Simulation summary

Q: What does PBEsol give for Ge$_{2}$N$_{2}$O (No. 36) (+2% uniaxial strain parallel to [010])?
A: The total energy per atom referenced to zero strain is 2.426 meV atom⁻¹ and the uniaxial stress (tension positive) is 2.988 GPa.

Q: What does r2SCANh give for Mg2Zn2SeTe3 (P-4m2)?
A: The theoretical min. direct gap is 2.706 eV.

Task: estimate the PBEsol result for β-gallium(III) oxide (No. 12) (under biaxial strain of +1.5% in the (010) plane).
Answer: atomic volume 10.8 Å³ per atom
Measurements on unstrained Ga2O3 (C2/m) find a volume of 10.44 Å³/atom (273 K, diffraction).

Q: What does r2SCAN give for BeAl$_{2}$Te$_{3}$Se (No. 1) (-3% uniaxial strain parallel to [100])?
A: The atomic volume is 27.2 Å³ per atom.

Task: estimate the r2SCAN+rVV10 result for ScCo$_{2}$Sn (No. 225) (under biaxial strain of -1.5% in the (001) plane).
Answer: magnetic moment 0.28 μ_B/atom
In the lab, unstrained ScCo2Sn (Fm-3m) shows a saturation moment per atom of 0.255 μB (at 4.2 or 5 K).

Q: What does HSE06 give for Ta$_{2}$Nb$_{3}$W (No. 166)?
A: The near-Fermi-level density of states (DOS, window half-width ≈ 0.2 eV) is 0.218 states/eV per atom, the Voigt–Reuss–Hill shear modulus is 87.69 GPa, the Young's modulus (Voigt–Reuss–Hill average) is 231.8 GPa, the elastic tensor component C$_{11}$ is 319.5 GPa, the elastic tensor component C$_{12}$ is 149.4 GPa and the elastic tensor component C$_{13}$ is 169.2 GPa.

Task: estimate the r2SCAN+D3(BJ)-ATM result for Ba$_{3}$Sc$_{2}$Cu$_{2}$O$_{5}$S$_{2}$ (No. 139) (-1.5% uniaxial strain parallel to [001]) (remark: without LO-TO splitting).
Answer: highest-frequency Γ mode without LO–TO splitting 731 cm-1

Task: estimate the PBEsol result for Hf$_{4}$GaGeC$_{2}$ (No. 187).
Answer: electrical resistivity at 300 K 20.6 uOhm cm

Task: estimate the r2SCAN+rVV10 result for Sn$_{2}$GeS$_{5}$Se (No. 156) (constrained to the Sn$_{2}$PtS$_{5}$Se lattice) (remark: without LO-TO splitting).
Answer: highest-frequency Γ mode without LO–TO splitting 363 cm-1

Q: What does r2SCAN+D3(BJ)-ATM give for K$_{2}$LuTlI$_{6}$ (No. 146)?
A: The one-third of the trace of the high-frequency dielectric tensor is 3.513, the long-wavelength index of refraction (isotropic average) is 1.874 and the birefringence (n$_{e}$ − n$_{o}$) is 0.003.

Q: What does MACE-MPA-0 (machine-learned potential) give for Cd$_{2}$BeSSe$_{2}$ (No. 156)?
A: The lowest optical phonon frequency at Γ (imaginary shown as negative) is 28.06 cm-1.

Q: What does PBEsol give for Cd$_{2}$HgSnS$_{4}$ (No. 25)?
A: The formation energy from the elements is -0.39 eV per atom.

Q: What does PBEsol give for Lu$_{2}$Pt$_{2}$Al (No. 71) (constrained to the Lu$_{2}$Ni$_{2}$Al lattice) (remark: without LO-TO splitting)?
A: The highest-frequency Γ mode without LO–TO splitting is 446 cm-1.

Q: What does HSE06 give for ZrCuGe2 (P4/nmm) (remark: without LO-TO splitting)?
A: The highest-frequency Γ mode without LO–TO splitting is 247 cm-1.

Task: estimate the r2SCAN result for BaHfP$_{2}$O$_{8}$ (No. 12) (+1.5% uniaxial strain parallel to [001]).
Answer: atomic volume 15.0 Å³ per atom

Q: What does r2SCAN+D3(BJ) give for Zr3SSe5 (P3m1) (-1% biaxial strain in the (0001) plane)?
A: The atomic volume is 24.7 Å³ per atom.